* HfRuI6 (hafnium ruthenium iodide) in P-31m, no. 162: r2SCAN+rVV10 lattice parameter c 6.460 Å, density ρ 6.034 g/cm3, nearest-neighbor distance averaged over all atoms 2.742 Å
* θ-Al2Cu, -1.2% isotropic strain within the (100) plane: r²SCAN lattice parameter c 4.755 Å, density ρ 4.592 g/cm3, nearest-neighbor distance averaged over all atoms 2.487 Å, minimum distance from Cu to its nearest neighbors 2.378 Å, distance from copper to the furthest atom in its first coordination sphere 2.548 Å, strain perpendicular to the (100) plane 0.783 %; vs measured: unstrained Al2Cu (theta, tetragonal, I4/mcm): a = 6.067, c = 4.877 Å (diffraction); unstrained Al2Cu (khatyrkite, I4/mcm): density = 4.42 g/cm³ (calculated from X-ray cell, natural crystal with minor Zn)
* Ir3AgCu2 in P3m1, +1% biaxial strain in the (10-10) plane: r²SCAN lattice parameter c 13.37 Å, density ρ 15.87 g/cm3, nearest-neighbor distance averaged over all atoms 2.620 Å, minimum distance from Cu to its nearest neighbors 2.525 Å, distance from copper to the furthest atom in its first coordination sphere 2.731 Å, strain perpendicular to the (10-10) plane -0.718 %
* CuAg2PCl6 in R3, no. 146: r2SCAN+D3(BJ) (remark: doubtful) lattice parameter c 22.59 Å
* In3Al3P5Sb in P3m1, no. 156, -1.5% isotropic strain within the (10-10) plane: r²SCAN lattice parameter c 19.93 Å, density ρ 4.071 g/cm3, nearest-neighbor distance averaged over all atoms 2.447 Å, minimum distance from Al to its nearest neighbors 2.336 Å, distance from aluminum to the furthest atom in its first coordination sphere 2.622 Å, strain perpendicular to the (10-10) plane 1.143 %
* C11b Cr2Al in I4/mmm, no. 139, +2% uniaxial strain parallel to [100]: r²SCAN lattice parameter c 8.579 Å, density ρ 5.818 g/cm3, nearest-neighbor distance averaged over all atoms 2.453 Å, minimum distance from Cr to its nearest neighbors 2.369 Å, distance from chromium to the furthest atom in its first coordination sphere 2.369 Å, ⟨ε⊥⟩ -0.540 %; vs measured: unstrained Cr2Al (I4/mmm): density = 5.633 g/cm³ (X-ray); unstrained Cr2Al (tetragonal MoSi2 type, I4/mmm): a = 3, c = 8.65 Å (298 K, powder neutron diffraction)
* O1-NiO2 in P-3m1, no. 164, +1.5% uniaxial strain parallel to [0001]: HSE06+D3 (remark: doubtful: two programs disagree under rVV10) lattice parameter c 4.658 Å
* Li2CaAg2P2 in R-3m, -0.8% biaxial strain in the (10-10) plane: r²SCAN lattice parameter c 22.55 Å, density ρ 4.560 g/cm3, nearest-neighbor distance averaged over all atoms 2.594 Å, minimum distance from Li to its nearest neighbors 2.526 Å, distance from lithium to the furthest atom in its first coordination sphere 3.344 Å, strain perpendicular to the (10-10) plane 0.528 %
* Ta-Ag-Cu compound TaAgCu in P4/nmm, no. 129, -0.5% uniaxial strain parallel to [100]: r²SCAN lattice parameter c 12.21 Å, density ρ 12.41 g/cm3, nearest-neighbor distance averaged over all atoms 2.746 Å, minimum distance from Ta to its nearest neighbors 2.771 Å, distance from tantalum to the furthest atom in its first coordination sphere 3.018 Å, ⟨ε⊥⟩ 0.172 %
* C4H6N4O4 in R-3, no. 148, under 2 GPa: r2SCAN+D3(BJ) (remark: doubtful: two programs disagree under rVV10) lattice parameter c 5.974 Å; vs measured: C4H6N4O4 (R-3) at ambient pressure: a = 23.093, c = 6.603 Å (293 K, diffraction)
* Al2PSb in I-42d, no. 122, -0.8% uniaxial strain parallel to [100]: HSE06 lattice parameter c 11.58 Å, density ρ 3.519 g/cm3, nearest-neighbor distance averaged over all atoms 2.454 Å, minimum distance from P to its nearest neighbors 2.389 Å, distance from phosphorus to the furthest atom in its first coordination sphere 2.391 Å, ⟨ε⊥⟩ 0.262 %
* Pb2NbO4 (lead niobium oxide) in I4/mmm, no. 139: r²SCAN (remark: doubtful) lattice parameter c 13.19 Å
* chalcopyrite MgSiAs2, -1.5% isotropic strain within the (100) plane: HSE06 lattice parameter c 10.53 Å, density ρ 3.659 g/cm3, nearest-neighbor distance averaged over all atoms 2.408 Å, minimum distance from Mg to its nearest neighbors 2.602 Å, distance from magnesium to the furthest atom in its first coordination sphere 2.607 Å, strain perpendicular to the (100) plane 1.428 %; vs measured: unstrained MgSiAs2 (I-42d): a = 5.908, c = 10.6 Å
* LaYO3 (lanthanum yttrium oxide) in R-3, no. 148, +0.75% isotropic strain within the (11-20) plane: HSE06 lattice parameter c 15.66 Å, density ρ 5.690 g/cm3, nearest-neighbor distance averaged over all atoms 2.279 Å, minimum distance from Y to its nearest neighbors 2.255 Å, distance from yttrium to the furthest atom in its first coordination sphere 2.341 Å, strain perpendicular to the (11-20) plane -0.681 %
* AgBC4PN3 in R3m, +2.4% uniaxial strain along [11-20]: HSE06 lattice parameter c 10.79 Å, density ρ 1.900 g/cm3, nearest-neighbor distance averaged over all atoms 1.381 Å, minimum distance from N to its nearest neighbors 1.152 Å, distance from nitrogen to the furthest atom in its first coordination sphere 1.152 Å, ⟨ε⊥⟩ -1.008 %
* scheelite-type BaWO4 in I41/a, no. 88, +2% isotropic strain within the (100) plane: HSE06 lattice parameter c 12.97 Å, density ρ 6.162 g/cm3, nearest-neighbor distance averaged over all atoms 1.949 Å, minimum distance from O to its nearest neighbors 1.783 Å, distance from oxygen to the furthest atom in its first coordination sphere 1.786 Å, strain perpendicular to the (100) plane -2.034 %; vs measured: unstrained BaWO4 (tetragonal, I41/a): a = 5.65, c = 12.725 Å, density = 6.4 g/cm³